First-principles data

| Formula | Space group | observed | Method | Remark | Result |
|---|---|---|---|---|---|
| monoclinic Cs₃Nb₂AsSe₁₁ | Cc | - | r2SCAN+rVV10 | - | lattice parameter a 15.275 Å; length of lattice vector b 13.748 Å; c-axis lattice parameter 10.223 Å; unit-cell angle β 98.51 degrees |
| tetragonal ThOTe | P4/nmm | a = 4.12, c = 7.56 Å (PbFCl type, X-ray diffraction) | HSEsol | - | lattice parameter a 4.099 Å; c-axis lattice parameter 7.496 Å |
| antifluorite Rb2S | Fm-3m | a = 7.65 Å (antifluorite) | PBE+D3 | - | lattice parameter a 7.708 Å |
| monoclinic Nd₂Ti₂O₇ | P2₁ | a = 7.67, b = 5.46, c = 12.99 Å (on the paper's own axes) | PBEsol | - | lattice parameter a 7.636 Å; length of lattice vector b 5.452 Å; c-axis lattice parameter 13.046 Å; unit-cell angle β 98.50 degrees |
| full-Heusler Ni₂MnSn | - | a = 6.052 Å | HSEsol | - | lattice parameter a 5.989 Å |
| monoclinic Hg₃Se₂Br₂ | C2/m | a = 17.529, b = 9.408, c = 9.775 Å (on the paper's own axes) | PBE+D3 | - | lattice parameter a 17.568 Å; length of lattice vector b 9.311 Å; c-axis lattice parameter 9.951 Å; unit-cell angle β 90.57 degrees |
| monoclinic LiSrBO₃ | P2₁/c | a = 6.476, b = 6.684 Å (diffraction, on the paper's own axes) | r2SCAN+D3 | - | lattice parameter a 6.315 Å; length of lattice vector b 6.750 Å; c-axis lattice parameter 7.479 Å; unit-cell angle β 121.07 degrees |
| orthorhombic Cs₂HgSn₃S₈ | P2₁2₁2₁ | a = 7.667, b = 12.341, c = 17.901 Å (293 K, diffraction, on the paper's own axes) | AM05 | it relaxed far from the starting structure | lattice parameter a 7.810 Å; length of lattice vector b 13.552 Å; c-axis lattice parameter 18.086 Å |
| tetragonal CdP₂ | - | a = 5.29, c = 19.74 Å (tetragonal, ZnP2 type) | LDA | - | lattice parameter a 5.220 Å; c-axis lattice parameter 19.492 Å |
| Mn2O3 | Pbca | a = 9.405, b = 9.423, c = 9.416 Å (diffraction, on the paper's own axes) | PBE+D3 | D3 may have made this false | lattice parameter a 9.412 Å; length of lattice vector b 9.446 Å; c-axis lattice parameter 9.381 Å |
| orthorhombic ZrGeTe₄ | Cmc2₁ | a = 3.986, b = 15.95, c = 11.021 Å (orthorhombic layered, single crystal XRD, on the paper's own axes) | rev-vdW-DF2 | - | lattice parameter a 4.000 Å; length of lattice vector b 16.063 Å; c-axis lattice parameter 11.058 Å |
| K2Hg(CN)4 | Fd-3m | a = 12.786 Å (cubic) | r2SCAN | - | lattice parameter a 12.821 Å |
| orthorhombic Nd₂Te₃ | Pnma | a = 12.186, b = 4.387, c = 11.869 Å (153 K, diffraction, on the paper's own axes) | PBE0 | - | lattice parameter a 12.298 Å; length of lattice vector b 4.419 Å; c-axis lattice parameter 12.032 Å |
| orthorhombic Ba₂BiInSe₅ | Cmc2₁ | a = 4.328, b = 19.117, c = 13.181 Å (293 K, diffraction, on the paper's own axes) | LAK | - | lattice parameter a 4.398 Å; length of lattice vector b 19.724 Å; c-axis lattice parameter 13.536 Å |
| orthorhombic Tl₂Cu₂SnS₄ | Ibam | a = 5.379, b = 11.268, c = 13.413 Å (175 K, diffraction, on the paper's own axes) | PBE+D3 | D3 may have made this false | lattice parameter a 5.320 Å; length of lattice vector b 11.609 Å; c-axis lattice parameter 13.784 Å |
| L21 Pd₂HfAl | - | a = 6.373 Å (polycrystal, powder X-ray diffraction) | PBE | - | lattice parameter a 6.433 Å |
| Nd2Zr2O7 | Fd-3m | a = 10.648 Å (pyrochlore) | LDA | - | lattice parameter a 10.560 Å |
| SrGe2 | P-3m1 | a = 4.104, c = 5.165 Å (diffraction) | LDA | - | lattice parameter a 4.068 Å; c-axis lattice parameter 4.984 Å |
| spinel ZnGa₂O₄ | - | a = 8.34 Å (H1_1 (spinel type), diffraction) | HSE06 | - | lattice parameter a 8.336 Å |
| KCl | - | a = 6.29 Å (300 K) | BEEF-vdW | - | lattice parameter a 6.436 Å |
| orthorhombic Cs₄Ge(P₂Se₆)₂ | Pca2₁ | a = 14.327, b = 7.62, c = 24.63 Å (293 K, diffraction, on the paper's own axes) | rev-vdW-DF2 | - | lattice parameter a 14.300 Å; length of lattice vector b 7.527 Å; c-axis lattice parameter 24.639 Å |
| alpha-MnAs | - | a = 3.72, c = 5.71 Å (NiAs type (B8)) | vdW-DF3-opt2 | - | lattice parameter a 3.621 Å; c-axis lattice parameter 5.362 Å |
| NiAs-type PtSn | P63/mmc | a = 4.111, c = 5.446 Å (niggliite) | HSE06 | - | lattice parameter a 4.122 Å; c-axis lattice parameter 5.471 Å |
| spessartine garnet Mn₃Al₂Si₃O₁₂ | - | a = 11.621 Å (348 K, diffraction) | HSE06 | - | lattice parameter a 11.613 Å |